SevenNet-l3i5 (machine-learned potential) run on Ba3Mg2ZnB3O9F3 (R3, no. 146) finished: volume = 14 Å³/atom
WC run on HgInGaTe4 (I-4, no. 82) finished: volume = 33 Å³/atom
PET-OMat-S (machine-learned potential) run on CaAgZn (C2/m, no. 12) finished: volume = 23 Å³/atom
rigid-ion Morse (force field) run on lakargiite (calcium zirconate) finished: volume = 13 Å³/atom; vs experimental value: volume 12.87 Å³/atom (diffraction)
PBEsol run on HfZrTa2O8 (I-4, no. 82) finished: volume = 11 Å³/atom
MACE-MPA-0 (machine-learned potential) run on MgZnSSe (P3m1, no. 156) finished: volume = 24 Å³/atom
GFN1-xTB (tight binding) run on W2Mo2S5Se3 (Pm, no. 6) finished: volume = 18 Å³/atom
PBEsol run on Bi2O2Se (I4/mmm) finished: volume = 18 Å³/atom; vs experimental value: volume 18.49 Å³/atom (diffraction)
PET-MAD-S 1.6 (machine-learned potential) run on AlGa3AsP3 (R3m, no. 160) finished: volume = 21 Å³/atom
r2SCAN run on Hf2TaW2C5 (C2/m, no. 12) finished: volume = 11 Å³/atom
PBEsol run on InGaN2 (P-4m2) finished: volume = 13 Å³/atom
LDA run on B3As2Sb (Imm2, no. 44) finished: volume = 15 Å³/atom